Computed values

Sc8As4Se3 (C2/m), (001) surface by r²SCAN (remark: on the Sc4As3 side of (001), next to Sc) -> barrier to splitting adsorbed NH3 in r2SCAN 0.96 eV, energy of NH3's fragments side by side in r2SCAN -2.11 eV, transition-state energy for splitting NH3 in r2SCAN -0.063 eV
Pr7TiNi8Bi8 (F-43m) by r²SCAN (remark: 4f moments left out) -> net magnetic moment 0.00 μB/atom
orthorhombic intermetallic TiW3 (Immm, No. 71), (001) facet by r²SCAN (remark: on the TiW side of (001), O nearest to Ti and W, H to Ti) -> barrier to splitting adsorbed H2O in r2SCAN 0.05 eV, transition-state energy for splitting H2O in r2SCAN -0.56 eV
Sc4Pd3Cu (P4/mmm), (103) surface by r²SCAN (remark: perhaps lowered by a distortion) -> surface energy 1.44 J/m2
cubic Zr8N8H (F-43m, No. 216), NSP calculation by r²SCAN -> volume 11.5 Å³/atom
CuAu-ordered GaAs0.5P0.5, O interstitial by the study of a defect in DD-RSH-CAM (in r2SCAN's lattice) -> defect's acceptor level by DD-RSH-CAM, above the valence-band top 1.68 eV, defect's deepest level by DD-RSH-CAM, from the nearer band edge 0.23 eV
Zr6PtSb2 (P-62m) by r²SCAN -> volume 22.0 Å³/atom
trigonal Ba3FeNb2O9 (barium iron niobium oxide) (P-3m1, No. 164), (101) facet by r²SCAN -> surface energy 0.91 J/m2
Zr3TiGe4O12 (Pm) by HSE -> calculated band gap 3.76 eV
orthorhombic TaCoB (tantalum cobalt boride) (Pmmn, No. 59), compare: elements by RPBE -> band gap in RPBE 0.00 eV
Ti2V4O9 (P-3c1), (01-12) surface by r2SCAN+U -> ionization energy 4.09 eV
trigonal intermetallic FeCo4Al (P3m1, No. 156) by r²SCAN -> largest atomic moment 2.99 μB, magnetisation 1.65 T, size of the spin polarisation at Fermi level 57 %, lead of parallel spins over the best other order 97 meV per magnetic atom
orthorhombic BiSn7O16 (bismuth tin oxide) (Immm, No. 71), (100) facet by r²SCAN -> surface energy 1.19 J/m2
tetragonal ordered Mg0.75Zn0.25Se (I-42m, No. 121) by r²SCAN -> density 3.71 g/cm³, energy above competing phases 14 meV/atom, cohesive energy 3.39 eV/atom
orthorhombic CaFe4As3 (calcium iron arsenide) (Pnma, No. 62) by r²SCAN -> density 6.11 g/cm³, energy above competing phases 5 meV/atom, cohesive energy 4.06 eV/atom, states at Fermi level 0.49 per eV per atom
orthorhombic Hf24PbSi15 (hafnium lead silicide) (Imm2, No. 44) by r²SCAN -> volume 18.3 Å³/atom
monoclinic Zn17RhW18N36 (zinc rhodium tungsten nitride) (C2/m, No. 12) by r²SCAN (remark: the magnetic order is undecided) -> largest atomic moment 0.64 μB, magnetisation 0.02 T, lead of parallel spins over the best other order 0.0 meV per magnetic atom
orthorhombic Ga4SnO7 (gallium tin oxide) (Pmn2_1, No. 31), (210) facet by r²SCAN -> surface energy 0.79 J/m2
trigonal intermetallic Sc3AgGa2 (P-3m1, No. 164), (11-20) facet by r²SCAN -> surface energy 1.28 J/m2
β-NiAl by r2SCAN, Reuss's bound at 300 K -> Reuss bulk modulus at 300 K by r2SCAN 168.3 GPa; vs measured: bulk modulus = 158 GPa
orthorhombic AgPtPS2 (Cmc2_1, No. 36) by HSE -> formation energy -0.44 eV/atom
tetragonal YScV2O8 (yttrium scandium vanadium oxide) (I-4m2, No. 119) by HSE -> calculated least direct gap 4.31 eV, calculated band gap with spin-orbit coupling 4.31 eV
h-DyMnO3 by r²SCAN -> density 7.15 g/cm³, energy above competing phases -32 meV/atom
stannite Cu2HgSiTe4 (I-42m, No. 121), (102) facet by r²SCAN -> adsorption energy of whole H2O in r2SCAN -0.75 eV
Sr2AlSbO6 (Fm-3m) by HSE -> calculated least direct gap 4.19 eV
rhombohedral ordered In1.5Ga0.5O3 (R-3, No. 148), neutral Ga monovacancy, Ga-rich limit by r²SCAN -> formation energy 9.81 eV
La3Cu4Ge4 (Immm) by r2SCAN+rVV10 -> density 7.26 g/cm³, cohesive energy 4.82 eV/atom, states at Fermi level 0.377 per eV per atom
orthorhombic intermetallic SrPdCd2 (Cmcm, No. 63) by r²SCAN -> bulk modulus 49 GPa
rhombohedral Sc2HfN2 (scandium hafnium nitride) (R-3m, No. 166), (01-18) facet by r²SCAN -> work function 2.61 eV
Sc16WMo7O48 (Fmmm), (010) surface by r²SCAN -> surface energy 0.91 J/m2
stannite-type Ag2ZnGeS4 by r²SCAN -> calculated band gap 1.02 eV; vs measured: band gap = 2.5 eV (tetragonal)
Pt6AlGe (I-42m) by r²SCAN -> density 17.55 g/cm³, energy above competing phases 10 meV/atom, cohesive energy 5.72 eV/atom, states at Fermi level 0.52 per eV per atom